Computed values

| crystal | space group | case | theory | remark | result | lab value |
|---|---|---|---|---|---|---|
| Hf₂Ni₃Ge | P6₃/mmc, hexagonal | - | PBE | - | maximum site-projected spin moment 0.000 μ_B | - |
| PbCdSeTe | R3m, rhombohedral | at 8 gigapascals | PBE | - | average volume per atom 26 Å3/atom | - |
| ordered In₀.₅Al₀.₅Bi | Amm2, orthorhombic | - | TPSS | doubtful: it includes the strain energy of another functional's geometry | E_f 0.1 eV atom⁻¹ | - |
| Co₃Sn₃Si | Cm, monoclinic | - | PET-OMat-S (machine-learned potential) | - | bulk modulus 93 GPa | - |
| TiTaSiGe | Pmm2, orthorhombic | +1% [010] uniaxial strain | PBEsol | - | DOS near E_F (about ±0.2 eV) 0.495 states/eV per atom; ΔE vs. the undeformed cell 0.083 meV per atom; uniaxial stress σ (positive in tension) 0.388 GPa | - |
| Mo₄SSe₅Te₂ | P3m1, trigonal | - | PBE+D3(BJ) | - | CBM effective mass 0.62 mₑ | - |
| Ba₂ZnAsBi | Ima2, orthorhombic | +0.8% [100] uniaxial strain | PBE | - | calculated minimum direct band gap 0.407 eV | - |
| BN | - | sheet, +2.4% uniaxial strain along a shortest lattice vector, other dimensions held | PBEsol | doubtful: it includes the strain energy of another functional's geometry | ΔE vs. the undeformed cell 17.95 meV per atom | - |
| ordered ZnSe₀.₄Te₀.₆ | R3m, rhombohedral | - | Stillinger-Weber (force field) | without LO-TO splitting | highest phonon wavenumber at q = 0 (without LO–TO splitting) 311 cm^-1 | - |
| CaMnSO₂ | P4/mmm, tetragonal | - | LDA | - | magnetic moment per atom 0.0 μB per atom | - |
| In₂Ga₂SSe₃ | P3m1, trigonal | - | rev-vdW-DF2 | doubtful: it includes the strain energy of another functional's geometry | E_f -0.5 eV atom⁻¹ | - |
| beta-quartz SiO₂ | - | - | AM05 | - | calculated minimum direct band gap 5.898 eV | SiO2 (P42/mnm): optical gap = 8.75 eV (single crystal, 290 K, optical absorption threshold) |
| SrBaZr₂O₆ | P4/mmm, tetragonal | - | HSE06@PBE | - | calculated minimum direct band gap 5.443 eV | - |
| Zn₂InN | Cmcm, orthorhombic | - | PBE | - | average volume per atom 17 Å3/atom | - |
| In₄GaPAs₄ | I4mm, tetragonal | - | PBE | - | E_f 0.0 eV atom⁻¹ | - |
| Ti₄Co₇Al₆ | Im-3m, cubic | - | PBEsol | - | magnetic moment per atom 0.1 μB per atom | - |